Computed values

Within DFT (r2SCAN), a substitutional cobalt impurity at the rhodium site (CoRh) in Rh2Ir3 (I4/mmm, no. 139) (site fraction 1/10) is found to have a density of states within about 0.4 eV of the Fermi energy of 1.052 states/eV per atom, a spin polarization near the Fermi level of 0.49 % and a maximum local spin moment of 2.087 μB.
Within r2SCAN+rVV10, Co substituting for Ni in LaIr3Ni2 (P6/mmm) (1 in 12) is found to have a density of states within about 0.4 eV of the Fermi energy of 0.873 states/eV per atom, a spin polarization near the Fermi level of -4.99 %, a total spin moment per cell of 1.68 μB and a maximum local spin moment of 1.771 μB.
Within BEEF-vdW, a substitutional niobium impurity at the tantalum site (Nb_Ta) (site 3 of 3) in VTa6C7 (R-3m, no. 166) (dopant: Nb, 4.17%) (remark: doubtful: the cells may differ in a second way, such as a distortion that only some of them made, so their differences needn't come from the stated change) is found to have a density of states within about 0.4 eV of the Fermi energy of 0.362 states/eV per atom.
Within hybrid DFT (HSE06), a substitutional niobium impurity at the scandium site (NbSc) (next to 12 Al, 1 La and 3 Sc) in Al8Sc3La (P3m1, no. 156) (site fraction 1/9) is found to have a density of states within about 0.4 eV of the Fermi energy of 0.418 states/eV per atom.
Al9CuMoW (P312, no. 149) was studied in SOGGA11, where its density of states within about 0.4 eV of the Fermi energy equals 0.469 states/eV per atom.
Bi substituting for Nb (site 2 of 2) in NbPt3 (P21/m) (1 in 8) was studied in optB88-vdW, where its density of states within about 0.4 eV of the Fermi energy equals 0.561 states/eV per atom.
A substitutional lead impurity at the tantalum site (PbTa) in 1T-tantalum disulfide (P-3m1, no. 164) (dopant: Pb, 25%) was studied in optB88-vdW, where its density of states within about 0.4 eV of the Fermi energy equals 0.302 states/eV per atom.
A substitutional zirconium impurity at the titanium site (ZrTi) (site 1 of 3) in Ti5HfN5 (C2/m, no. 12) (dopant: Zr, 20%) was studied in DFT-PBEsol, where its density of states within about 0.4 eV of the Fermi energy equals 0.427 states/eV per atom.
A neutral H interstitial in NbW6Mo5 (Immm) (24-atom cell) was studied in r2SCAN+SOC, where its density of states within about 0.4 eV of the Fermi energy equals 0.432 states/eV per atom.
Within rVV10, a substitutional arsenic impurity at the selenium site (AsSe) (site 2 of 5) in Sn4TaSe10 (P-3m1, no. 164) (site fraction 1/30) is found to have a density of states within about 0.4 eV of the Fermi energy of 0.356 states/eV per atom.
Within DFT-PBEsol, a neutral La vacancy in LaScNi4 (F-43m) (24-atom cell) is found to have a density of states within about 0.4 eV of the Fermi energy of 0.821 states/eV per atom.
Within DFT (r2SCAN), Ga substituting for Zn in Ti5PtZn2 (C2/m) (1 in 8) is found to have a density of states within about 0.4 eV of the Fermi energy of 1.085 states/eV per atom.
Within SCAN, face-centered cubic cobalt is found to have a density of states within about 0.4 eV of the Fermi energy of 0.627 states/eV per atom, a spin polarization near the Fermi level of -60.15 % and a maximum local spin moment of 1.849 μB. As measured, Co (cubic close-packed (fcc), nanocrystalline, Fm-3m) has an ordered moment of 1.8 μB (film, 21.6 nm, for Co, 300 K, SQUID magnetometry).
Within DFT-PBEsol, a neutral barium antisite on the strontium site (BaSr) in AlPdSrBa (R3m, no. 160) (calculated in a cell of 28 atoms) is found to have a density of states within about 0.4 eV of the Fermi energy of 0.903 states/eV per atom.
Within DFT (r2SCAN), a neutral missing niobium atom (VNb) (16-fold site) in NbBe3 (R-3m, no. 166) (calculated in a cell of 48 atoms) is found to have a density of states within about 0.4 eV of the Fermi energy of 0.328 states/eV per atom.
Within r2SCAN+SOC, a neutral missing hafnium atom (VHf) in Mo2TiHfN4 (C2/m, no. 12) (calculated in a cell of 32 atoms) is found to have a density of states within about 0.4 eV of the Fermi energy of 0.462 states/eV per atom.
Within DFT-PBEsol, Y4O (Pm-3m, no. 221) is found to have a density of states within about 0.4 eV of the Fermi energy of 1.118 states/eV per atom.
A neutral scandium antisite on the silver site (ScAg) in AgAuPd2Sc4 (R-3m, no. 166) (calculated in a cell of 32 atoms) was studied in DFT-PBEsol, where its density of states within about 0.4 eV of the Fermi energy equals 0.941 states/eV per atom.
Within DFT (r2SCAN), a substitutional silver impurity at the copper site (AgCu) in Al3Cu2La (P6/mmm, no. 191) (site fraction 1/18) is found to have a density of states within about 0.4 eV of the Fermi energy of 0.292 states/eV per atom.
A neutral missing gallium atom (VGa) (5-fold site) in Ga3Cu4AuY2 (P-4m2, no. 115) (calculated in a cell of 30 atoms) was studied in DFT-PBEsol, where its density of states within about 0.4 eV of the Fermi energy equals 0.537 states/eV per atom.
A substitutional zinc impurity at the gallium site (ZnGa) (10-fold site) in Ga5Mo (C2/c, no. 15) (site fraction 1/30) was studied in DFT-PBEsol, where its density of states within about 0.4 eV of the Fermi energy equals 0.256 states/eV per atom.
Within N12, Bi3TlCs4 (Pmm2, no. 25) is found to have a density of states within about 0.4 eV of the Fermi energy of 0.486 states/eV per atom.
Within DFT (LDA), Ag4CaP2 (Cmmm, no. 65) is found to have a density of states within about 0.4 eV of the Fermi energy of 0.252 states/eV per atom.
Within GAM, a neutral missing selenium atom (VSe) (site 2 of 5) in Sn3Ta2Se10 (P-1, no. 2) (calculated in a cell of 30 atoms) (remark: doubtful: the average over energy may be far from the value at the Fermi level itself, and can even change the other way) is found to have a density of states within about 0.4 eV of the Fermi energy of 0.236 states/eV per atom.